TaWMo2 intermetallic [Cmmm] by PET-OMat-S (machine-learned potential) → formation energy from the elements -0.1 eV atom⁻¹
cadmium indium oxide (CdIn2O4) [P-42m] by r2SCAN → atomic volume 17 Å3/atom; vs observed: CdIn2O4 (Fd-3m): volume = 13.75 Å³/atom (diffraction)
Ba4BiAsO8 [Cmmm], -1.5% uniaxial strain along [100] by MACE-MPA-0 (machine-learned potential) → wavenumber of the lowest-lying optical phonon at the Brillouin zone centre (negative if imaginary) -48.43 1/cm
ordered Mg0.5Hg0.5O [R-3m] by PBEsol → effective mass of electrons 0.41 m_0